Simulation summary

* C2 Li3 Sn1 in Imm2, no. 44: PBE volume per atom 17.4 Å3/atom
* O6 Sn1 Sr2 Ti1 in P4/mcc, no. 124: optB88-vdW energy per atom referenced to the I4/m atomic arrangement 7.746 meV atom⁻¹
* B2 YZn: PET-OMAD-S (machine-learned potential) bulk modulus B_0 59 GPa [expt.: bulk modulus 64.2 GPa (single crystal, from single-crystal elastic constants)]
* Fe10Si6C in P-31m: PBE largest local spin magnetic moment μ_spin 1.560 μB
* α′-NaV2O5: HSE06 net magnetic moment μ 0.12 Bohr magnetons per atom
* inverse perovskite Ba3PbO: CHGNet 0.3.0 (machine-learned potential) volume per atom 34.2 Å3/atom [expt.: volume 32.54 Å³/atom (diffraction)]
* GeSiN2O in Cc: HSE06@PBE calculated minimum direct energy gap 5.499 eV
* C1 Nb2 Si1 in R-3m, no. 166: SevenNet-0 (machine-learned potential) lowest q = 0 optical phonon frequency ν_opt (minus sign if imaginary) 149.1 cm⁻¹
* Ag4InGe in P-6m2: PET-MAD-S 1.6 (machine-learned potential) C11 94.58 GPa, C12 92.89 GPa, C13 49.23 GPa, C33 139.0 GPa, C44 -0.64 GPa
* Fe9 Mn2 Tm2 V6 in R-3m, no. 166: PBE formation energy from the elements -0.03 eV atom⁻¹
* O8 Ru3 Ti1 in Immm, no. 71, +0.8% equibiaxial strain in (001): PBE volume per atom 10.9 Å3/atom
* Hf1 Se2 Te2 W1 in P-6m2, no. 187, -2% [11-20] uniaxial strain: PBE+D3(BJ) volume per atom 22.8 Å3/atom
* InGaAl2O6 in R3: r2SCAN calculated VBM–CBM gap 3.80 eV
* Nb1 S4 W1 in P-6m2, no. 187, +1% equibiaxial strain in (0001): PBE near-Fermi-level density of states (DOS, window half-width ≈ 0.2 eV) 0.427 states/eV per atom
* ordered CuS0.5Se0.5 in P3m1, no. 156, -1.5% equibiaxial strain in (0001): PET-OMat-S (machine-learned potential) volume per atom 18.2 Å3/atom
* Au6 Hg13 Ni3 Sr4 in P-6m2, no. 187: PBE volume per atom 24.1 Å3/atom